r2SCAN meta-GGA gives HgInAsSe [R3m] a calculated band-gap energy of 0.0 eV.
rVV10 gives tetragonal MgCu5Sn [P4/mmm] a frequency of the lowest Γ-point optical mode (negative values denote imaginary frequencies) of 72.97 1/cm.
MS-B86bl gives CrTe2F [R-3m] a calculated band-gap energy of 0.0 eV.
TM predicts that rhombohedral NaSnAs [R-3m] (remark: doubtful: the gap is so narrow that the bands may be crossed or inverted) has a calculated band-gap energy of 0.1 eV. In the lab, NaSnAs (P63mc) shows a band gap of 0.65 eV (powder, diffuse reflectance).
DFT (PBEsol) gives CrWN2 [Cm] (-2.25% biaxial strain in the (001) plane) a mean atomic volume of 9 Å³/atom.
DFT (PBEsol) gives tetragonal Sc4O3 [I4/mmm] a formation enthalpy of -2.6 eV atom⁻¹.
BLYP gives tetragonal Rh4CuAl5 [P4/mmm] (+1.2% biaxial strain in the (001) plane) (remark: doubtful) a DOS within ~0.2 eV of E_F of 0.341 states/eV per atom.
HSE06+D3 predicts that trigonal GaSF [P3m1] (remark: doubtful: two programs disagree under rVV10) has a shortest Ga–X distance (X in the first shell) of 1.759 Å and a largest Ga–ligand distance in the first coordination shell of 1.759 Å.